DFT results

TM predicts that Zr2TlN MAX phase has a density of states within about 0.2 eV of the Fermi level of 0.448 states/eV per atom. rSCAN predicts that NaAlSiO4 (I-4) has a volume of 13 Å³ per atom. When NaAlSiO4 (P32) is measured, the volume is 13.44 Å³/atom (300 K, diffraction). LDA predicts that Li4HgP2 (R-3m) (remark: doubtful: it includes the strain energy of another functional's geometry) has an energy of formation of -0.6 eV per atom. PBEsol gives Ti5TaFe6 (Immm) a density of 8.283 g/cm³, a mean distance to the nearest neighbour of 2.522 Å, a lattice constant a of 4.146 Å, a lattice constant b of 5.867 Å, a lattice constant c of 12.45 Å and a mean distance from the Ta site to its 8 nearest neighbours of 2.549 Å. r2SCAN gives Zr5Si4 (R-3m) (+1.5% (0001) biaxial strain) a density of states within about 0.2 eV of the Fermi level of 0.342 states/eV per atom and a mean in-plane stress, positive in tension of 1.548 GPa. MACE-MPA-0 (machine-learned potential) predicts that NbMnGa (P63/mmc) has a volume of 15 Å³ per atom. SOGGA predicts that TaCr2Co5 (Cmmm) has an energy of formation of 0.0 eV per atom. LDA predicts that LaCuCoP2 (I-4m2) has an energy of formation of -0.9 eV per atom. PET-OMat-S (machine-learned potential) gives TaFe6Al (P4/mmm) a volume of 12 Å³ per atom. rev-vdW-DF2 gives BiAs2Te3 (P-3m1) an energy of formation of -0.1 eV per atom. r²SCAN+D3(BJ) gives HfSnSe4 (P-3m1) (+2% (0001) biaxial strain) a strain normal to the (0001) plane of -1.173 %. r2SCAN gives ordered In0.5Al0.5P0.5Sb0.5 (P21/m) (-2% (001) biaxial strain) a density of states within about 0.2 eV of the Fermi level of 0.282 states/eV per atom and a mean in-plane stress, positive in tension of -2.320 GPa.